Simulation summary

Q: What does GGA-PBE give for In4Ga2N3As3 (Cm)?
A: The volume per atom is 20 Å³ per atom.

Measurements on Cs2SiF6 (Fm-3m) find a volume of 19.52 Å³/atom (diffraction).
Task: estimate the PBE+D3 result for cesium fluorosilicate (Fm-3m).
Answer: volume per atom 19 Å³ per atom

Task: estimate the DFT-LDA result for MgZnO2 (P3m1) (P3m1 order with 50% unlike pairs).
Answer: volume per atom 12 Å³ per atom

Task: estimate the GGA-PBEsol result for BaPbLaPO6 (F-43m) (+1% biaxial strain in the (001) plane).
Answer: volume per atom 14 Å³ per atom

Task: estimate the r²SCAN result for Ti3MoCN (Imm2) (-1.5% uniaxial strain along [010]).
Answer: volume per atom 13 Å³ per atom

Measurements on unstrained In2O3 (R-3c) find a volume of 12.61 Å³/atom (diffraction).
Q: What does GGA-PBE give for In2O3 (Pbca) (-3% biaxial strain in the (001) plane)?
A: The volume per atom is 13 Å³ per atom.

In the lab, Zn (P63/mmc) shows a volume of 15.21 Å³/atom (diffraction).
Q: What does GGA-PBEsol give for hcp zinc?
A: The volume per atom is 14 Å³ per atom.

In the lab, unstrained Mg (P63/mmc) shows a volume of 23.79 Å³/atom (diffraction).
Task: estimate the EAM (force field) result for hcp Mg (P63/mmc) (-0.8% biaxial strain in the (11-20) plane).
Answer: volume per atom 23 Å³ per atom

Task: estimate the PET-OMat-S (machine-learned potential) result for VTi2ZrN4 (P2/m).
Answer: volume per atom 10 Å³ per atom

Q: What does GFN1-xTB (tight binding) give for GeSi2N4 (P2_1/m) (-0.8% biaxial strain in the (001) plane)?
A: The volume per atom is 12 Å³ per atom.

Experimentally, ZnSe (F-43m) has a volume of 22.76 Å³/atom (diffraction).
Q: What does DFT-LDA give for zinc-blende ZnSe (F-43m)?
A: The volume per atom is 21 Å³ per atom.

In the lab, NiZn (Pm-3m) shows a volume of 12.30 Å³/atom (diffraction).
Q: What does GGA-PBEsol give for B2 NiZn?
A: The volume per atom is 11 Å³ per atom.

Task: estimate the SevenNet-0 (machine-learned potential) result for BaSrF4 (P4/nmm) (-0.5% biaxial strain in the (001) plane).
Answer: volume per atom 19 Å³ per atom

Task: estimate the GGA-PBEsol result for Al3PAsSb (P3m1).
Answer: volume per atom 24 Å³ per atom

Measurements on RuAs2 (Pnnm) find a volume of 16.61 Å³/atom (diffraction).
Q: What does GGA-PBE give for anduoite (ruthenium diarsenide)?
A: The volume per atom is 17 Å³ per atom.

Task: estimate the PBE+D3(BJ) result for In2Ga2SSe3 (P3m1).
Answer: volume per atom 26 Å³ per atom

Task: estimate the PET-OMAD-S (machine-learned potential) result for ZrSi7C8 (P3m1).
Answer: volume per atom 11 Å³ per atom

Task: estimate the GGA-PBE result for Ga3PAs2 (I-4m2).
Answer: volume per atom 23 Å³ per atom

Task: estimate the r²SCAN result for RbKCl2 (P4/mmm).
Answer: volume per atom 34 Å³ per atom

Q: What does PET-OMat-S (machine-learned potential) give for MgCd3S4 (Amm2) (-1.5% uniaxial strain along [001])?
A: The volume per atom is 25 Å³ per atom.

Experiment gives unstrained Sr2In2O5 (Ima2) a volume of 15.46 Å³/atom (diffraction).
Task: estimate the SevenNet-l3i5 (machine-learned potential) result for brownmillerite Sr2In2O5 (Ima2) (-3% uniaxial strain along [001]).
Answer: volume per atom 16 Å³ per atom

Task: estimate the GGA-PBEsol result for In4GaP3Sb2 (R3m) (-1.5% biaxial strain in the (0001) plane).
Answer: volume per atom 27 Å³ per atom

Q: What does MACE-MPA-0 (machine-learned potential) give for La2ScTaO7 (Cmmm)?
A: The volume per atom is 14 Å³ per atom.

When unstrained ZrO2 (P42/nmc) is measured, the volume is 11.13 Å³/atom (diffraction).
Task: estimate the rev-vdW-DF2 result for t-zirconium dioxide (-1.5% biaxial strain in the (001) plane).
Answer: volume per atom 11 Å³ per atom

Q: What does r²SCAN give for PbFe2SnO6 (P4/mmm)?
A: The volume per atom is 11 Å³ per atom.

Q: What does DFT-LDA give for InAlN2 (Cm) (+1.5% uniaxial strain along [100])?
A: The volume per atom is 13 Å³ per atom.

Task: estimate the GGA-PBEsol result for Sn2GeSi7 (R3m).
Answer: volume per atom 23 Å³ per atom

Q: What does r2SCAN+rVV10 give for Pb2ZrTiO6 (P4/mmm) (at 5 GPa)?
A: The volume per atom is 13 Å³ per atom.

Task: estimate the PET-OMat-S (machine-learned potential) result for In4AlBN6 (P3m1).
Answer: volume per atom 14 Å³ per atom

Task: estimate the MACE-MPA-0 (machine-learned potential) result for HfZrO4 (C2/m).
Answer: volume per atom 11 Å³ per atom

Q: What does SevenNet-0 (machine-learned potential) give for TiMo (Cmmm)?
A: The volume per atom is 16 Å³ per atom.

Task: estimate the PBE+D3(BJ) result for WS3 (P-421m).
Answer: volume per atom 30 Å³ per atom